Calculated properties

Ag-La-Y-Al compound AgLaYAl in F-43m, cubic; HSE06 hybrid DFT (remark: without LO-TO splitting); highest zone-center phonon: 209 cm-1
Nb-Au compound NbAu2 in P6/mmm, hexagonal; DFT (PBEsol); density of states within about 0.4 eV of the Fermi level: 0.346 states/eV per atom
YZnAsO in R-3m, on the lattice of YZnPO; DFT (PBEsol); mean distance to the nearest neighbour: 2.296 Å; mean distance from the As site to its 4 nearest neighbours: 2.428 Å
Pb4MgS5 (lead magnesium sulfide) in R-3m, rhombohedral, at 2 GPa; PET-MAD-S 1.6 (machine-learned potential) (remark: without LO-TO splitting); highest zone-center phonon: 311 cm-1
Ta-Rh-Cu compound TaRhCu2 in I4/mmm, tetragonal; SCAN; formation energy: -0.18 eV/atom
Cd3Hg5S6Se2 in P3m1; DFT (PBEsol); volume: 25.9 Å³/atom
V-Ni-Bi compound VNi6Bi in P4/mmm, tetragonal, -2% biaxial strain parallel to (001); HSE06 hybrid DFT; density of states within about 0.2 eV of the Fermi level: 0.490 states/eV per atom; energy relative to the unstrained cell: 7.655 meV/atom; mean in-plane stress, positive in tension: -5.362 GPa
B1 CaO, +0.8% biaxial strain parallel to (111); r2SCAN+D3(BJ)-ATM; static dielectric constant: 14.1 [experiment: unstrained CaO (Fm-3m): static permittivity = 11.8 (283 K, dielectric measurement at 2 MHz)]
CaAl3Ge (calcium aluminum germanide) in Cm, monoclinic, cell parameters taken from CaGa3Ge; DFT (PBEsol); mean distance to the nearest neighbour: 2.628 Å; mean distance from the Al site to its first shell of neighbours: 2.866 Å
Ba3HfZrTiO9 in P3m1, trigonal; r2SCAN meta-GGA; density: 6.900 g/cm³; mean distance to the nearest neighbour: 2.203 Å; lattice constant a: 5.829 Å; lattice constant c: 7.145 Å; mean distance from Zr to its 6 nearest neighbours: 2.103 Å; mean distance from Ti to its 6 nearest neighbours: 1.993 Å
TiNbCSi in Pmm2, orthorhombic; PET-MAD-S 1.6 (machine-learned potential); lowest optical phonon at the zone centre (negative if imaginary): 100.5 cm⁻¹
CsLaTl2I6 (cesium lanthanum thallium iodide) in R3, rhombohedral; HSE06 hybrid DFT; formation energy: -1.42 eV/atom
wurtzite ZnTe; r2SCAN meta-GGA; lattice constant a: 4.313 Å; lattice constant c: 7.097 Å; density: 5.606 g/cm³; mean distance to the nearest neighbour: 2.646 Å; shortest distance from Zn to its first shell of neighbours: 2.646 Å; longest distance from Zn to its first shell of neighbours: 2.652 Å [experiment: a = 4.27, c = 6.99 Å (diffraction); ZnTe (F-43m): density = 5.51 g/cm³ (300 K)]
ScRu2Ga in Fm-3m; HISS; density of states within about 0.2 eV of the Fermi level: 0.670 states/eV per atom; mean Fermi velocity: 5.542 10⁵ m/s
CsRb2TeF in P4/mmm; DFT-LDA; electron effective mass: 0.24 m_e
Rb2KAlF6 (rubidium potassium aluminum fluoride) in P-3m1, trigonal; HSE06+BSE; binding energy of the lowest direct exciton: 1.885 eV; energy of the lowest bright exciton: 5.788 eV; refractive index at 589 nm with excitons: 1.372